Calculated properties

TlZnCsF4 (space group I4mm), +1% uniaxial strain along [001]
functional: DFT-HSE06
calculated E_g^dir: 5.689 eV

ordered K0.5Li0.5BeP (space group P-3m1)
functional: DFT-r2SCAN
calculated E_g^dir: 2.181 eV

RbO2Cl (space group Cmcm)
functional: PBE0
calculated E_g^dir: 5.514 eV

ordered SnSe0.5Te0.5 (space group P4/nmm), on the lattice of Pb2SeTe
functional: DFT-HSE06
calculated E_g^dir: 0.558 eV

B20 iron monosilicide, +2% biaxial strain in the (001) plane
functional: DFT-HSE06
calculated E_g^dir: 1.497 eV
strain energy E_s: 13.06 meV atom⁻¹
average in-plane stress (σ_xx + σ_yy)/2 (tensile > 0): 9.766 GPa
measured: unstrained FeSi (P213): smallest direct gap = 0.08 eV (single crystal, 4.2 K, infrared reflectivity and THz spectroscopy)

Tl2HSBr (space group P21/m), +2% uniaxial strain along [100]
functional: RS-DDH
calculated E_g^dir: 2.791 eV

ZrSi2O6 (space group P-31m)
functional: Hartree-Fock
calculated E_g^dir: 15.02 eV

PtSn2Se6 (space group P-31m), +1.5% biaxial strain in the (0001) plane
functional: DD-RSH-CAM
calculated E_g^dir: 1.527 eV

MgO (space group Fm-3m), -0.8% uniaxial strain along [110]
functional: QSGW
calculated E_g^dir: 9.024 eV
measured: unstrained MgO (magnesia, Fm-3m): band gap = 7.8 eV

ScGaCO (space group P63mc), on the lattice of ScAlCO
functional: DFT-HSE06
calculated E_g^dir: 3.463 eV

TiSiC2 (space group R3m), -0.5% uniaxial strain along [0001]
functional: rSCAN
calculated E_g^dir: 1.659 eV

CdCa2IBr5 (space group Cm), +1.2% uniaxial strain along [010]
functional: r2SCANh+SOC
calculated E_g^dir: 3.841 eV

Sr2GaBiO6 (space group C2/m)
functional: DFT-HSE06
calculated E_g^dir: 1.822 eV

CdZnSi2SbP3 (space group P1), at 6 GPa
functional: RS-DDH
calculated E_g^dir: 1.388 eV

Al2GaBP4 (space group Pmm2)
functional: DFT-HSE06
calculated E_g^dir: 1.673 eV

TaTlF6 (space group R-3m)
functional: evGW@r2SCAN
calculated E_g^dir: 10.31 eV

Se2S (space group C2), -1.2% biaxial strain in the (010) plane
functional: HSE06+D3(BJ)
calculated E_g^dir: 2.466 eV

BaSnF6 (barium hexafluorostannate) (space group R-3m), +1% uniaxial strain along [11-20]
functional: DD-RSH-CAM+SOC
calculated E_g^dir: 11.88 eV

Cu2Al2SeSTe2 (space group C2)
functional: DFT (LDA)
calculated E_g^dir: 0.708 eV

MgBr2 (magnesium bromide) (space group P6_3mc)
functional: HSE06+D3(BJ)
calculated E_g^dir: 5.687 eV
measured: MgBr2 (P-3m1): band gap = 8.2 eV

CsLaSeTe (space group R3m)
functional: DFT-r2SCAN
calculated E_g^dir: 2.486 eV

ordered Hf0.5Ti0.5Se2 (space group P2/m), +1% biaxial strain in the (100) plane
functional: TM
remark: doubtful: the gap is so narrow that the bands may be crossed or inverted
calculated E_g^dir: 0.191 eV

chalcopyrite CuBSe2, -4.5% biaxial strain in the (100) plane
functional: DFT-PBEsol
calculated E_g^dir: 1.054 eV

Al2SSe2 (space group Cc), on the lattice of Ga2SSe2
functional: PBE0
calculated E_g^dir: 4.372 eV